Simulation summary

Task: estimate the GGA-PBEsol result for chalcopyrite MgSiN2.
Answer: formation energy -1.42 eV/atom

Q: What does PET-MAD-S 1.6 (machine-learned potential) give for CO2 (P6222, No. 180)?
A: The volume is 8.0 Å³/atom.
Measurements on CO2 (Pa-3) find a volume of 14.82 Å³/atom (150 K, diffraction).

Task: estimate the MACE-MPA-0 (machine-learned potential) result for Ta2NbV3N6 (P-6, No. 174) (+1% biaxial strain in the (0001) plane).
Answer: volume 10.6 Å³/atom

Q: What does HSE06@PBE give for a sheet of Hf2Sn2TeS3Se4?
A: The calculated smallest direct gap is 0.574 eV.

Task: estimate the PET-OMat-S (machine-learned potential) result for NbTiV2Si4 (Pmmm, No. 47) (-2% biaxial strain in the (010) plane).
Answer: volume 13.9 Å³/atom

Task: estimate the GGA-PBE result for a nanosheet of ZrSn2SSe5 (remark: doubtful).
Answer: ionization potential 5.84 eV

Task: estimate the MACE-MPA-0 (machine-learned potential) result for CaMgZr2P4 (P4/mmm, No. 123).
Answer: volume 19.7 Å³/atom

Q: What does GGA-PBEsol give for CuAlNBr (I212121, No. 24) (+0.8% biaxial strain in the (001) plane)?
A: The calculated band gap is 0.24 eV.

Task: estimate the RPBE result for HfRh3 (Pm-3m) (at 8 GPa).
Answer: volume 15.2 Å³/atom
Experimentally, HfRh3 (Pm-3m) at ambient pressure has a volume of 14.96 Å³/atom (diffraction).

Task: estimate the HSE06@PBE result for AlGaPAs (Pmc21, No. 26) (at 1.5 GPa).
Answer: calculated smallest direct gap 2.040 eV

Task: estimate the LAK result for ThIrIn (P-62m).
Answer: density of states within about 0.2 eV of the Fermi level 0.621 states/eV per atom

Q: What does GGA-PBEsol give for ordered Zr0.5Hf0.5C (R-3m, No. 166) (on the lattice of ZrTaC2)?
A: The lowest optical phonon at the zone centre (negative if imaginary) is 186.0 cm⁻¹.

Q: What does r²SCAN give for HfZrTi2O8 (C222) (+2% biaxial strain in the (100) plane)?
A: The lattice constant a is 5.378 Å, the lattice constant b is 10.32 Å, the lattice constant c is 5.617 Å, the density is 5.259 g/cm³, the mean distance to the nearest neighbour is 1.995 Å and the shortest distance from Zr to its first shell of neighbours is 2.041 Å.

Q: What does GLLB-SC give for HfO2 (Pnma, No. 62) (on the lattice of TiO2) (remark: doubtful)?
A: The hole mass (harmonic mean over directions) is 3.166 m_e.

Task: estimate the PBE+D3(BJ) result for cristobalite-type BAsO4 (+3% biaxial strain in the (001) plane).
Answer: volume 11.9 Å³/atom
In experiments on unstrained BAsO4 (I-4), the volume is 11.26 Å³/atom (diffraction).

Task: estimate the PW91 result for Sn3Si4C5Ge2 (Cm, No. 8) (remark: doubtful: it includes the strain energy of another functional's geometry).
Answer: formation energy 0.43 eV/atom